How well do first-principles methods describe cubic perovskite PbMoO3 (Pm-3m)?

Lattice constant a: calculated: GGA-PBE 4.017 Å; GGA-PBEsol 3.975 Å; r²SCAN 3.995 Å; rev-vdW-DF2 4.002 Å | expt.: 3.999 Å (neutron powder diffraction at room temperature)